First-principles data

compound & space group & system & method & remark & result & measured \\
\hline
CdGeSb2Te5 & No. 156 & +1% biaxial strain in the (0001) plane & rev-vdW-DF2 & - & strain normal to the (0001) plane -1.117 % & - \\
tetragonal CdCrF$_4$ & I4/mcm, no. 140 & - & LDA+U & - & magnetic moment 0.67 μB/atom & - \\
monoclinic NbNi$_2$Sc & Pm, no. 6 & - & DFT-r2SCAN & - & density of states within about 0.2 eV of the Fermi level 0.658 states/eV per atom; mean Fermi velocity 2.137 10⁵ m/s & - \\
stishovite (O$_2$Si) & P4$_2$/mnm, no. 136 & - & DFT-PBEsol & doubtful: it includes the strain energy of another functional's geometry & energy relative to the Pna21 structure 72.97 meV/atom & - \\
hexagonal Ag$_3$Co & P$\bar{6}$m2, no. 187 & - & MACE-MPA-0 (machine-learned potential) & - & formation energy 0.27 eV/atom & - \\
Ca2CrO4 & I4/mmm & +3% biaxial strain in the (001) plane & DFT-PBE & - & lattice constant a 3.826 Å; lattice constant c 11.81 Å; density 3.768 g/cm³; mean distance to the nearest neighbour 2.018 Å; shortest distance from Ca to its first shell of neighbours 2.252 Å; longest distance from Ca to its first shell of neighbours 2.252 Å & - \\
hexagonal AsSnTb & P$\bar{6}$m2, no. 187 & - & DFT-PBEsol & - & density 7.990 g/cm³; mean distance to the nearest neighbour 2.934 Å; lattice constant a 4.745 Å; lattice constant c 3.757 Å; mean distance from the Sn site to its 3 nearest neighbours 2.740 Å & - \\
trigonal AlAs$_2$B$_3$N$_2$ & P3m1, no. 156 & - & GFN1-xTB (tight binding) & without LO-TO splitting & highest zone-center phonon 855 cm-1 & - \\
orthorhombic HfNTi & Pmn2$_1$, no. 31 & - & DFT-PBEsol & - & density of states within about 0.2 eV of the Fermi level 0.455 states/eV per atom & - \\
hexagonal MnPPt & P$\bar{6}$2m, no. 189 & - & DFT-PBE & - & density of states within about 0.2 eV of the Fermi level 0.670 states/eV per atom; spin polarisation near the Fermi level -10.68 %; largest spin moment on one atom 3.176 μB & - \\
InTe & R3m & - & PBE+D3 & - & bulk modulus 22 GPa & InTe (I4/mcm): bulk modulus = 28.7 GPa (high-pressure diffraction) \\
spinel CoFe2O4 & Fd-3m & - & DFT (LDA) & doubtful: the run may have ended in a false, metastable or unconverged electronic or spin state & magnetic moment 0.71 μB/atom & saturation moment per atom = 0.529 μB (spinel) \\
MgBe3O4 & P3m1 & - & GW (G0W0@PBE) & - & calculated smallest direct gap 7.242 eV & - \\
Mg2Ho3V6 & Im-3m & - & DFT-PBE & - & lattice constant a 9.498 Å & - \\
orthorhombic TaTiW$_6$ & Pmmm, no. 47 & +0.8% biaxial strain parallel to (001) & PET-MAD-S 1.6 (machine-learned potential) & - & volume 16.4 Å³/atom & - \\
tetragonal CdGeS$_2$ & I4/mcm, no. 140 & +3.6% biaxial strain parallel to (001) & rev-vdW-DF2 & - & lattice constant a 8.710 Å; lattice constant c 5.852 Å; density 3.728 g/cm³; mean distance to the nearest neighbour 2.443 Å; shortest distance from Ge to its first shell of neighbours 2.282 Å; longest distance from Ge to its first shell of neighbours 2.282 Å & - \\
orthorhombic Cl$_4$Cs$_3$Rb & Cmmm, no. 65 & +1% biaxial strain parallel to (001) & DFT-PBE & - & calculated band gap 4.84 eV & - \\
In3AlN4 & Pm & +1.5% biaxial strain in the (100) plane, other dimensions held & GFN1-xTB (tight binding) & - & energy relative to the unstrained cell 4.094 meV/atom; mean in-plane stress, positive in tension 2.634 GPa & - \\
monoclinic CaCd$_4$HfSb$_4$ & P2/m, no. 10 & - & DFT-r2SCAN & doubtful & density of states within about 0.2 eV of the Fermi level 0.263 states/eV per atom & - \\
trigonal S$_2$V & P$\bar{3}$m1, no. 164 & +3.6% biaxial strain parallel to (0001) & DFT (LDA) & without LO-TO splitting & highest zone-center phonon 412 cm-1 & unstrained S2V (P-3m1): highest zone-centre phonon = 390 cm⁻¹ (powder, 5 K, far-infrared absorption in a CsI pellet) \\
tetragonal Ge$_2$HfO$_8$Zr & P422, no. 89 & -1.2% biaxial strain parallel to (001) & DFT-PBEsol & - & calculated band gap 3.72 eV & - \\
tetragonal Hg$_4$Se$_5$Sn & I4/mmm, no. 139 & - & WC & - & density of states within about 0.2 eV of the Fermi level 0.270 states/eV per atom & - \\
TiTaSi4 & Amm2 & - & DFT-PBE & - & volume 14.7 Å³/atom & - \\
rhombohedral BiTe$_2$Tl & R$\bar{3}$m, no. 166 & - & PBE0@PBE & - & calculated band gap 1.20 eV & - \\
trigonal Ga$_8$S$_3$Se$_3$Te$_2$ & P3m1, no. 156 & - & PBE+D3(BJ) & - & volume 24.9 Å³/atom & - \\
monoclinic InTe$_4$V & P2/m, no. 10 & +1.5% biaxial strain parallel to (001) & PBE+D3(BJ) & - & volume 27.6 Å³/atom & - \\
tetragonal O$_6$SnSrTi$_2$ & I$\bar{4}$2m, no. 121 & - & MACE-MPA-0 (machine-learned potential) & without LO-TO splitting & highest zone-center phonon 768 cm-1 & - \\
GeSb$_2$Se$_2$Te$_2$ & - & sheet, +2% in-plane uniaxial strain perpendicular to the shortest lattice vector, other dimensions fixed & DFT (LDA) & doubtful & electron affinity 4.22 eV & - \\
orthorhombic NiS & Cmc2$_1$, no. 36 & constrained to the MnS lattice & DFT (LDA) & - & magnetic moment 0.00 μB/atom & - \\
hexagonal Li$_2$MgSb & P6$_3$/mmc, no. 194 & - & DFT-PBEsol & without LO-TO splitting & highest zone-center phonon 368 cm-1 & - \\
rhombohedral MoS$_2$ & - & - & GW (G0W0@PBEsol) & - & calculated band gap 1.13 eV & - \\
triclinic AlGa$_2$O$_6$Sc & P1, no. 1 & +1.5% (100) biaxial strain, out-of-plane dimension fixed & DFT-r2SCAN & - & calculated smallest direct gap 3.778 eV & - \\